First-principles data

Compound, Symmetry, System, Theory, Remark, Volume [Å³/atom], expt.
orthorhombic GeSi3, "Fmm2, no. 42", +2% (100) biaxial strain, GFN1-xTB (tight binding), -, 24.4, -
monoclinic Ti4W3IrSi8, "Pm, no. 6", at p = 8 GPa, PBEsol, -, 13.6, -
monoclinic PtCu2Al, "C2/m, no. 12", +2% axial strain in the [100] direction, PBE, -, 13.6, -
monoclinic Li7VAs4, "C2/c, no. 15", -, PBE, -, 18.0, -
monoclinic Al4SeS3, "Pm, no. 6", -, PBEsol, doubtful, 23.5, -
tetragonal TaMoN, "P4/nmm, no. 129", -, PBE, -, 12.5, volume 12.34 Å³/atom (diffraction)
PtNi3GeSi3, Pm, -1.2% uniaxial strain along [010], PBEsol, -, 12.9, -
trigonal Ta3Re7, "P3m1, no. 156", -, MACE-MPA-0 (machine-learned potential), -, 16.1, -